DFT results

PBE predicts that VSn₂ (P6₄22) (+3.6% uniaxial strain along [0001]) has a magnetic moment per atom of 0.26 Bohr magnetons per atom.

PET-OMAD-S (machine-learned potential) gives tetragonal ZrOS (-2% uniaxial strain along [110]) a lowest zone-center optical phonon frequency (negative if imaginary) of 161.3 cm^-1.

PBEsol predicts that Ga₃AlP₄ (Amm2) has an average volume per atom of 20.2 A^3/atom.

PBEsol gives YSc₂Al₃N₆ (C2/m) a lattice parameter a of 5.285 angstrom, a b of 9.431 angstrom, a cell parameter along the c axis of 5.261 angstrom, a D_calc of 4.551 g/cm³, an average nearest-neighbor distance of 2.049 angstrom and a ∠(a, c) of the conventional cell of 106.9 deg.

optB88-vdW predicts that PtTeSe (P3m1) has an average volume per atom of 24.2 A^3/atom.

MACE-MPA-0 (machine-learned potential) gives calcite-type VBO₃ (+1% biaxial strain in the (0001) plane) an average volume per atom of 9.5 A^3/atom. When unstrained VBO3 (R-3c) is measured, the volume is 8.64 Å³/atom (diffraction).

PBEsol predicts that SrMnSO₂ (P4/mmm) has an average DOS within approximately ±0.4 eV of the Fermi level of 0.321 states/eV per atom and a largest local spin magnetic moment μ_spin of 2.210 μ_B.

PBE+D3(BJ) gives Si₄CGe₃ (Amm2) (+1.6% uniaxial strain along [010], other dimensions held) a strain-induced change in total energy of 2.747 meV atom⁻¹ and a uniaxial stress (tension positive) of 2.942 GPa.

PBEsol gives Zr2PtNi (Amm2) (+0.75% biaxial strain in the (001) plane) a maximum distance from Ni to its first-shell neighbors of 2.887 angstrom and a strain perpendicular to the (001) plane of -0.734 %.

PBEsol predicts that Tl₂Ga₂SeTe₃ (Fmm2) (-1.5% uniaxial strain along [100]) has a strain-induced change in total energy of 1.357 meV atom⁻¹ and a uniaxial stress (tension positive) of -0.982 GPa.

r2SCAN predicts that berlinite AlPO₄ has a calculated E_gap of 6.25 eV. As measured, AlPO4 (phase not stated) has an optical gap of 8.1 eV.

PBEsol gives TaW₃Ge₂Si₆ (Cm) an average DOS within approximately ±0.4 eV of the Fermi level of 0.243 states/eV per atom.

rev-vdW-DF2 gives MoCrS₂Se₂ (P3m1) (-2.4% biaxial strain in the (0001) plane) an average volume per atom of 17.9 A^3/atom.

MACE-MPA-0 (machine-learned potential) gives KTlCr2F6 (Fm-3m) (+1% biaxial strain in the (001) plane) (remark: doubtful: this method may have relaxed the cell to another structure than the given one) a strain-induced change in total energy of -20.63 meV atom⁻¹ and a mean in-plane stress σ∥ (positive = tensile) of 1.103 GPa.

GFN1-xTB (tight binding) predicts that TaMo₃S₆Se₂ (Pm) has an average volume per atom of 17.8 A^3/atom.

PBE gives TiIn₃N₄ (Pm3̄m) an average DOS within approximately ±0.2 eV of the Fermi level of 0.417 states/eV per atom.

PET-OMat-S (machine-learned potential) predicts that Cs₂AgCrCl₆ (P3̄m1) has a shear modulus (VRH average) of 3.88 GPa, a Young's modulus E in the Hill approximation of 10.21 GPa, a C11 of 19.84 GPa, a C12 of 6.65 GPa, a C13 of 1.09 GPa and a C33 of 26.17 GPa.

rev-vdW-DF2 predicts that HgGaSSe (R3m) (on the lattice of InGaSSe) has an average DOS within approximately ±0.2 eV of the Fermi level of 0.618 states/eV per atom.

r2SCAN gives In₂PAs (P3m1) a lowest zone-center optical phonon frequency (negative if imaginary) of 30.61 cm^-1.

LAK gives AsI₃ (R3̄) (+2% uniaxial strain along [1-100], other dimensions held) a calculated E_gap of 2.39 eV. As measured, unstrained AsI3 (R-3) has a band gap of 2.08 eV (293 K, indirect, optical absorption).

PBE predicts that Sr₄ZrHf₃O₁₂ (Pmmm) (at 2 GPa) (remark: doubtful) has a hole effective mass (harmonic mean over directions) of 1.202 mₑ.

PBE+D2 gives Mg₂CdZnO₄ (R3m) (at 4.5 GPa) a calculated lowest direct bandgap of 1.520 eV.

PBE+D3(BJ) predicts that Sb4S2TeSeI4 (Pm) (+3.6% shear strain between [010] and [100]) has a calculated E_gap of 1.11 eV.

PBE predicts that Sr₂BiNbO₆ (P4/mmm) has a formation energy of -2.28 eV atom⁻¹.

LDA gives Li4TiO4 (Cmcm) (-0.5% uniaxial strain along [001]) (remark: doubtful: the k-points may have missed a band edge, or a crossing of bands) an electron band mass of 4.77 mₑ.

HSE06 gives wurtzite ZnO (P63mc) a calculated E_gap of 2.50 eV. In the lab, ZnO (P63mc) shows a band gap of 3.3 eV (adamantine, 300 K).

PBEsol predicts that MnIn2O4 (Fd-3m) has an average volume per atom of 13.0 A^3/atom.

PBE+D3(BJ) gives SrCaCd₄Bi₄ (P2/m) a calculated E_gap of 0.00 eV.

PET-MAD-S 1.6 (machine-learned potential) gives TaSi₂C₃ (P3m1) (-2.4% biaxial strain in the (0001) plane) an average volume per atom of 11.2 A^3/atom.

PBEsol predicts that Li₄TaCo₃O₈ (R3̄m) (-4.5% uniaxial strain along [0001], other dimensions held) has an average nearest-neighbor distance of 2.005 angstrom, a minimum distance from Li to its nearest neighbors of 2.023 angstrom and a maximum distance from Li to its first-shell neighbors of 2.109 angstrom.

RPBE predicts that a sheet of SnSb2Se2Te2 (+3.2% uniaxial strain along a shortest lattice vector, other dimensions held) (remark: doubtful) has an electron affinity χ of 4.54 eV.

PET-OMat-S (machine-learned potential) predicts that Cd₂SSe (P3m1) (on the lattice of Hg2SSe) has a shear modulus (VRH average) of 16.65 GPa, a Young's modulus E in the Hill approximation of 44.04 GPa, a C11 of 64.45 GPa, a C12 of 32.88 GPa, a C13 of 26.14 GPa and a C33 of 72.85 GPa.